Calculated properties

We ran DFT (PBE) on Al3GaZn6O12 [Cm, monoclinic] and found that its minimum optical phonon frequency ω_min at the Γ point (imaginary modes negative) is 60.67 1/cm.

We ran GFN1-xTB (tight binding) on WMoS2Se2 [P-6m2] and found that its minimum optical phonon frequency ω_min at the Γ point (imaginary modes negative) is 20.22 1/cm.

When TiSiC2 [P3m1] (at 12 GPa) is calculated with DFT (PBE), the minimum optical phonon frequency ω_min at the Γ point (imaginary modes negative) is 77.85 1/cm, the mean electronic dielectric constant ε∞ is 12.62 and the orientationally averaged refractive index in the long-wavelength limit is 3.553.

When beta-ZrNCl (under 1.5 GPa) is calculated with PBE+D3(BJ), the minimum optical phonon frequency ω_min at the Γ point (imaginary modes negative) is 127.5 1/cm, the mean electronic dielectric constant ε∞ is 5.790, the orientationally averaged refractive index in the long-wavelength limit is 2.406 and the birefringence (ne − no) is -0.427. Experimentally, ZrNCl (R-3m) at ambient pressure has an electronic permittivity of 5 (in the basal plane, optical reflectivity).

We ran PET-OMat-S (machine-learned potential) on marcasite FeTe2 [Pnnm] (-3% uniaxial strain along [010], other dimensions held) and found that its minimum optical phonon frequency ω_min at the Γ point (imaginary modes negative) is 103.2 1/cm.

We ran MACE-MPA-0 (machine-learned potential) on GaInNAs [Pm, monoclinic] and found that its minimum optical phonon frequency ω_min at the Γ point (imaginary modes negative) is 42.17 1/cm.

When Si2N2O [Cmc2_1, orthorhombic] ((010)-plane biaxial strain: -1%) is calculated with DFT (PBEsol), the minimum optical phonon frequency ω_min at the Γ point (imaginary modes negative) is 184.1 1/cm.

When Ni2Hf [Fd-3m, cubic] (lattice fixed to that of HfW2) is calculated with MACE-MPA-0 (machine-learned potential), the minimum optical phonon frequency ω_min at the Γ point (imaginary modes negative) is -55.74 1/cm.

When Al2CuAu [P-3m1, trigonal] is calculated with DFT (PBEsol), the minimum optical phonon frequency ω_min at the Γ point (imaginary modes negative) is 102.5 1/cm.

We ran MACE-MPA-0 (machine-learned potential) on Li6O2ClBr [P4/mmm, tetragonal] ((001)-plane biaxial strain: +1%) and found that its minimum optical phonon frequency ω_min at the Γ point (imaginary modes negative) is 93.49 1/cm.

We ran SevenNet-l3i5+D3(BJ) (machine-learned potential) on Ga4Se3S [Pm] and found that its minimum optical phonon frequency ω_min at the Γ point (imaginary modes negative) is 48.58 1/cm.

We ran PET-OMat-S (machine-learned potential) on Al2GaInP4 [P3m1, trigonal] ((0001)-plane biaxial strain: +3%, cell clamped out of plane) and found that its minimum optical phonon frequency ω_min at the Γ point (imaginary modes negative) is 57.39 1/cm.